First-principles data

At the r2SCAN+rVV10 shifted to the HSE06 gap level, TcRb2OCl5 [No. 107] shows a calculated absorption edge offset above Eg of 0.30 eV, a direct absorption onset at α = 10 μm⁻¹ of 3.53 eV, a coefficient of direct absorption for 589 nm light of 0.00 per μm and an ideal solar conversion efficiency of a 0.5 micron thick PV cell without phonon-assisted absorption of 5.8 %.

According to r2SCAN, Ru2Sr2GeN [No. 71] has a bare intraband plasma frequency ħω_p of 4.26 eV, a minimum Drude plasma frequency over polarization directions of 0.56 eV, a lowest plasmon frequency of 14.14 eV, a percentage of solar radiation absorbed by an opaque slab of 50 %, a visible light transmittance of a 10 nm film of 37 % and a width of the hyperbolic frequency range of 0.77 eV.

At the r2SCAN level, Al2Sc [No. 65] shows a principal EFG component Vzz at the Sc site of -0.56 ×10²¹ V/m², a Sc quadrupolar asymmetry parameter ηQ of 0.58, a magnitude of the Sc quadrupole coupling constant of 2.96 MHz and a highest nuclear quadrupole resonance frequency of scandium of 0.612 MHz.

According to r2SCAN+U, SnFeSr2O6 [No. 123] has an average Bader charge of Sr of 1.64 e, an average Bader charge of Fe of 1.97 e, an average Bader charge of Sn of 2.64 e and an average Bader charge of O of -1.31 e.

At the r2SCAN level, scheelite-type strontium molybdate shows a ratio of bulk modulus to shear modulus of 2.06, a speed of longitudinal sound waves of 5.08 km/s, a S-wave velocity VS of 2.76 km/s, an average sound velocity of 3.08 km/s, a θD of 375 K and a κph,min of 0.99 W/(m·K). In the lab, SrMoO4 (I41/a) shows a longitudinal speed of sound of 5.106 km/s (298 K, Hill average from single-crystal elastic constants, ultrasonic pulse), a transverse speed of sound of 2.712 km/s (Hill average from single-crystal elastic constants, ultrasonic pulse) and a Debye temperature of 373 K (calorimetric, relaxation calorimetry).

According to r2SCAN, IrMo4Nb5 [No. 123] has a Nb 4d orbital occupancy per atom of 4.1, a mean energy of the filled niobium 4d states measured from the Fermi level of -2.46 eV, a Mo 4d orbital occupancy per atom of 5.3, a mean energy of the filled molybdenum 4d states measured from the Fermi level of -2.15 eV, an Ir 5d orbital occupancy per atom of 7.9 and a mean energy of the filled iridium 5d states measured from the Fermi level of -3.70 eV.

According to r2SCAN shifted to the HSE06 gap, xenotime terbium orthophosphate (remark: 4f levels left out) has a direct absorption onset at α = 1 μm⁻¹ of 8.00 eV, a calculated absorption edge offset above Eg of 0.12 eV, a direct absorption onset at α = 10 μm⁻¹ of 8.22 eV, a coefficient of direct absorption for 589 nm light of 0.00 per μm and an ideal solar conversion efficiency of a 0.5 micron thick PV cell without phonon-assisted absorption of 0.0 %.

According to r2SCAN, Mo4Pr2O15 [No. 2] has a Mo–O nearest-neighbor distance of 1.68 Å and a Pr–O nearest-neighbor distance of 2.39 Å.

At the r2SCAN level, RbK2Zn2F7 [I4/mmm] shows an E(VB) − E(VB−1) of 0.00 eV.

According to r2SCAN, Hf3CoAl3Si2 [P-62m] (remark: metallic, and in good metals electrons carry most of the heat) has a ratio of bulk modulus to shear modulus of 1.69, a speed of longitudinal sound waves of 5.50 km/s, a S-wave velocity VS of 3.16 km/s, an average sound velocity of 3.51 km/s, a θD of 415 K and a κph,min of 1.0 W/(m·K).

According to r2SCAN, Ga2NiLa3 [No. 62] has a formation energy of -0.5 eV/atom.

At the r2SCAN+U level, AgFeF4 [Cmcm] shows a ratio of bulk modulus to shear modulus of 2.87, a speed of longitudinal sound waves of 4.50 km/s, a S-wave velocity VS of 2.19 km/s, an average sound velocity of 2.46 km/s, a θD of 306 K and a κph,min of 0.86 W/(m·K).

At the r2SCAN+rVV10 level, InNiTe2 [No. 122] shows a plasma energy ħω_p of 2.59 eV, an rms band velocity at the Fermi level of 3.73 ×10⁵ m/s, a product of electrical resistivity ρ and carrier mean free path λ of 30.0 ×10⁻¹⁶ Ω m², a minimum plasma energy ħω_p of 2.48 eV, an ωp,max of 2.78 eV and a product of resistivity and electron mean free path along the most favourable axis of 26.5 ×10⁻¹⁶ Ω m².

According to r2SCAN, FeSn2 [Fm-3m] has a Fe 3d orbital occupancy per atom of 6.7, a mean energy of the filled iron 3d states measured from the Fermi level of -3.04 eV, a Sn 5s orbital occupancy per atom of 1.5, a mean energy of the filled tin 5s states measured from the Fermi level of -7.80 eV, a Sn 5p orbital occupancy per atom of 2.7 and a mean energy of the filled tin 5p states measured from the Fermi level of -3.71 eV.

At the r2SCAN level, RhNi7Fe4 [No. 2] shows a site-resolved magnetic moment (Rh) of 0.69 Bohr magnetons.

At the r2SCAN level, Cm3Re2O10 [No. 12] shows a formation energy of -2.7 eV/atom.